Calculated properties

## Mg2PbSbBr3 (space group P4/mmm, tetragonal), under 2 GPa pressure
DFT-LDA results
lattice parameter along the a axis: 5.696 Å
lattice parameter c: 5.841 Å
mass density: 5.409 g cm⁻³
⟨dNN⟩: 2.848 Å
minimum first-shell coordination distance d_min of Mg: 2.848 Å
largest Mg–ligand distance in the first coordination shell: 2.921 Å

## MgCdSSe (space group R3m), +2.4% uniaxial strain along [0001]
GGA-PBEsol results
lowest optical phonon frequency at Γ (imaginary shown as negative): 47.17 1/cm

## AlBNP (space group P3m1, trigonal)
rev-vdW-DF2 results
formation energy per atom: -0.1 eV atom⁻¹

## Mg14WGa (space group Amm2, orthorhombic)
PET-OMat-S (machine-learned potential) results
formation energy per atom: 0.1 eV atom⁻¹

## Cs2SnBr3I3 (space group Fmm2, orthorhombic), (001)-plane biaxial strain: +1.5%
GGA-PBE results
lattice parameter along the a axis: 11.77 Å
lattice parameter b: 11.90 Å
lattice parameter c: 11.60 Å
mass density: 4.110 g cm⁻³
⟨dNN⟩: 3.068 Å
minimum first-shell coordination distance d_min of I: 2.893 Å

## GaAlO3 (space group Cm, monoclinic)
GGA-PBEsol results
effective mass of electrons: 0.31 m_e

## CuInSn2O6 (space group Pmm2, orthorhombic)
MACE-MPA-0 (machine-learned potential) results
volume: 15 Å^3/atom

## tungsten trisulfide (WS3) (space group Pm-3m, cubic)
GGA-PBEsol results
mass density: 4.662 g cm⁻³
⟨dNN⟩: 2.319 Å
lattice parameter along the a axis: 4.638 Å
minimum W–neighbor distance d_min: 2.319 Å

## InBN2 (space group P-4m2, tetragonal)
GGA-PBE results
computed lowest direct band-gap energy E_dir: 0.683 eV

## Cs2SnI6 (space group Fm-3m)
r2SCAN meta-GGA results
volume: 46 Å^3/atom
observed: volume = 43.67 Å³/atom (293 K, diffraction)

## GdGaAl2O6 (space group Cm)
GGA-PBEsol results
⟨dNN⟩ (Gd site, 6-fold coordination): 2.258 Å

## Na6CSe (space group P-6m2, hexagonal)
GGA-PBEsol results
mean density of states in a window of roughly ±0.2 eV centred on EF: 0.221 states/eV per atom

## NaSr2AsI2 (space group P-6m2)
GGA-PBEsol results
compression modulus: 25 GPa

## Zr3WN4 (space group P-6m2)
r2SCAN meta-GGA results
volume: 12 Å^3/atom

## TiSiC2 (space group P3m1), -2.4% uniaxial strain along [1-100], other dimensions held
r2SCAN meta-GGA results
remark: doubtful: it includes the strain energy of another functional's geometry
total energy per atom referenced to zero strain: 4.469 meV atom⁻¹

## SnSi3C4 (space group P-43m), -1.2% uniaxial strain along [111]
DFT-LDA results
lowest optical phonon frequency at Γ (imaginary shown as negative): 221.9 1/cm
average high-frequency dielectric constant: 7.825
static refractive index n(0) averaged over directions: 2.797

## SnGe9Si6 (space group P3m1)
GGA-PBE results
formation energy per atom: 0.1 eV atom⁻¹

## titanium orthosilicate (TiSiO4) (space group Pmma, orthorhombic), (001)-plane biaxial strain: +2.25%
HSE06 hybrid DFT results
computed lowest direct band-gap energy E_dir: 4.866 eV

## La2In (space group P6_3/mmc, hexagonal)
GGA-PBEsol results
volume: 31 Å^3/atom

## HfSi7C8 (space group R3m, rhombohedral)
MACE-MPA-0 (machine-learned potential) results
lowest optical phonon frequency at Γ (imaginary shown as negative): 21.35 1/cm

## KMgSb (space group P4/nmm, tetragonal)
GGA-PBEsol results
lattice parameter along the a axis: 4.774 Å
lattice parameter c: 8.168 Å
mass density: 3.304 g cm⁻³
⟨dNN⟩: 3.133 Å
observed: a = 4.812, c = 8.202 Å (diffraction)

## pyrochlore silver tantalate (space group Fd-3m, cubic), (110)-plane biaxial strain: +2.4%
GGA-PBE results
total energy per atom referenced to zero strain: 11.89 meV atom⁻¹
⟨σ∥⟩ (tension positive): 5.354 GPa

## Cd5STe4 (space group R3m)
LAK results
orientationally averaged effective hole mass (harmonic average): 0.251 m_e

## VSSe (space group P-6m2, hexagonal), NSP calculation
vdW-DF-cx results
volume: 18 Å^3/atom